DFT results

* rutile VO2 in P42/mnm, Ru substituting for V, 1 in 8: PBEsol unit-cell edge length a 4.575 angstrom, c 2.781 angstrom, average distance from the dopant site to its 6 nearest neighbors 1.984 angstrom, per-atom volume change ΔV/V_0 0.659 %
* InAlBi2 in R-3m: PBE electronic DOS in a window of about ±0.2 eV centered on the Fermi energy 0.613 states/eV per atom
* BiSbSeTe2 in R3m, sheet, 1 layer: LDA (remark: doubtful) electron affinity (EA) 4.67 eV
* Zr₂N₂ClBr in #160, freestanding sheet, 2 layers: SCAN calculated minimum direct energy gap 2.169 eV
* B20 CoGe in P213, (001) surface, 9.3 Å film: SevenNet-0 (machine-learned potential) surface energy per unit area 0.95 J/m^2
* Mo in Im-3m, (110) surface, 15.6 Å film: PBE electronic DOS in a window of about ±0.2 eV centered on the Fermi energy 0.791 states/eV per atom
* dhcp Co in P63/mmc, (0001) surface, 9.9 Å film: PBE electron work function 5.07 eV [measured: Co (hcp, P63/mmc): work function = 5.1 eV ((0001) face, 300 K, photoemission)]
* Fe₃Si in #225: PBE atomic volume 11.0 Å3/atom [measured: volume = 11.34 Å³/atom (diffraction)]